Calculated properties

ordered Na0.75Li0.25I [P-43m, #215] | LDA | theoretical bandgap energy: 3.7 eV
ScAgSn2O6 [I-42m] | PBEsol | volumetric mass density: 6.684 g/cm^3 | average nearest-neighbor distance ⟨d_NN⟩: 2.115 Å | a-axis lattice constant: 5.460 Å | lattice parameter c: 8.103 Å | average distance from the Sn site to its 6 nearest neighbors: 2.050 Å
TaNbS5 [Pmm2] | PBEsol | volume per atom: 27 A^3/atom
ordered Hf0.5Zr0.5Se2 [P-3m1, #164], +1% (0001) biaxial strain | LDA (remark: doubtful: the gap is so narrow that the bands may be crossed or inverted) | theoretical E_g (direct): 0.822 eV
ordered AlP0.2As0.8 [R3m, #160], +0.5% (0001) biaxial strain | PBEsol | static k value: 11
ZrTiO4 [Cmmm], -0.8% biaxial strain in the (100) plane | PBEsol | volume per atom: 11 A^3/atom
1T-TiSe2 [P-3m1] | PBE+D3(BJ) | D(E) averaged from about 0.2 eV below to about 0.2 eV above E_F: 0.313 states/eV per atom | mean Fermi velocity ⟨v_F⟩: 4.198 10⁵ m/s | intraband plasma frequency ω_p (isotropic average): 2.821 eV | ħω_p,ab: 3.094 eV | unscreened plasma frequency along c: 2.172 eV | ⟨ρλ⟩ (orientational average): 30.16 10⁻¹⁶ Ω m² [expt.: plasma energy 0.992 eV (single crystal, in the basal plane, 300 K, Drude-Lorentz fit to infrared reflectance)]
ordered Ge0.25Si0.75 [R3m, #160] | GFN1-xTB (tight binding) | lowest ω_opt(Γ) (< 0 if imaginary): 79.37 cm^-1
ordered CuS0.5Se0.5 [P3m1, #156], -1.5% (0001) biaxial strain | LDA | D(E) averaged from about 0.4 eV below to about 0.4 eV above E_F: 0.298 states/eV per atom | elastic strain energy: 5.005 meV atom⁻¹ | average in-plane stress (tensile positive): -2.996 GPa
TiNiSi2 [P4/mmm] | revPBE | D(E) averaged from about 0.2 eV below to about 0.2 eV above E_F: 0.506 states/eV per atom | mean Fermi velocity ⟨v_F⟩: 4.102 10⁵ m/s
lutetium scandium silicide (Lu2Sc2Si3) [P-6m2, #187], under 2 GPa | PBEsol | theoretical bandgap energy: 0.0 eV
cubic perovskite LaAlO3 | rSCAN | average electron effective mass: 0.55 m0
ZnSiN2 [R3m, #160], -2.25% [11-20] uniaxial strain, lateral dimensions fixed | PET-OMAD-S (machine-learned potential) (remark: without LO-TO splitting) | maximum zone-center phonon frequency (no LO-TO splitting): 1019 cm^-1
In2PSb [P-4m2] | PBE+D3 | lowest ω_opt(Γ) (< 0 if imaginary): 34.32 cm^-1
In3P2As [P3m1] | GFN1-xTB (tight binding) | lowest ω_opt(Γ) (< 0 if imaginary): 29.40 cm^-1
Fe3C2Ge [P63/mmc, #194] | LAK (remark: doubtful) | volume per atom: 10 A^3/atom
HfZrGe2O8 [P2, #3] | LDA (remark: doubtful: it includes the strain energy of another functional's geometry) | E_f: -2.9 eV atom⁻¹
ScIn2AlO6 [R3] | SevenNet-l3i5 (machine-learned potential) | lowest ω_opt(Γ) (< 0 if imaginary): 136.5 cm^-1
lanthanum tungsten nitride (LaWN3) [R3c, #161] | PBEsol | a-axis lattice constant: 5.651 Å | lattice parameter c: 13.72 Å | volumetric mass density: 9.574 g/cm^3 | average nearest-neighbor distance ⟨d_NN⟩: 2.031 Å [expt.: LaWN3 (R3c): a = 5.67, c = 13.79 Å (film, synchrotron X-ray diffraction)]
tantalum oxide (Ta2O5) [Cmmm, #65], -1% (100) biaxial strain | GLLB-SC (remark: doubtful) | average electron effective mass: 0.54 m0
CdZnSSe [R3m, #160], -0.5% (0001) biaxial strain | Stillinger-Weber (force field) (remark: without LO-TO splitting) | maximum zone-center phonon frequency (no LO-TO splitting): 428 cm^-1
HfZr4V2N7 [Cm], +2% biaxial strain in the (001) plane | PBEsol | theoretical bandgap energy: 0.0 eV
Li2NbAsO6 [R3, #146], +1.5% [0001] uniaxial strain | PBEsol | volume per atom: 10 A^3/atom
strontium calcium hafnium oxide (Sr2CaHf2O7) [I4mm, #107] | PBE | average electron effective mass: 0.52 m0